{"compound": "tetragonal Ti2CO", "space_group": "I4_1/amd, no. 141", "method": "PBEsol", "remark": "without LO-TO splitting", "highest zone-center phonon frequency [cm-1]": 691}
{"compound": "TiSe", "space_group": "P63/mmc", "method": "MACE-MPA-0 (machine-learned potential)", "remark": "without LO-TO splitting", "highest zone-center phonon frequency [cm-1]": 240}
{"compound": "tetragonal VIr2Zn", "space_group": "P4/mmm, no. 123", "method": "PET-MAD-S 1.6 (machine-learned potential)", "remark": "without LO-TO splitting", "highest zone-center phonon frequency [cm-1]": 301}
{"compound": "monoclinic Cu2ZnGeS3Te", "space_group": "Cm, no. 8", "system": "shear strain of +1.5% between the [001] and [010] directions", "method": "r2SCAN", "remark": "without LO-TO splitting", "highest zone-center phonon frequency [cm-1]": 351}
{"compound": "tetragonal ZnMoO4", "space_group": "I4_1/a, no. 88", "method": "LDA", "remark": "doubtful: it relaxed to a cell whose proportions differ from the given one's by over 8%; without LO-TO splitting", "highest zone-center phonon frequency [cm-1]": 845, "measured": "ZnMoO4 (P2/c): highest zone-centre phonon 878 cm⁻¹ (powder, FT-Raman)"}
{"compound": "orthorhombic Cs2P2SO5", "space_group": "Imm2, no. 44", "system": "+2% (001) biaxial strain", "method": "PBEsol", "remark": "without LO-TO splitting", "highest zone-center phonon frequency [cm-1]": 1220}
{"compound": "NbMoAs2", "space_group": "P3m1", "method": "PBEsol", "remark": "without LO-TO splitting", "highest zone-center phonon frequency [cm-1]": 298}
{"compound": "tetragonal NbPd2", "space_group": "I4/mmm, no. 139", "method": "PBEsol", "remark": "without LO-TO splitting", "highest zone-center phonon frequency [cm-1]": 206}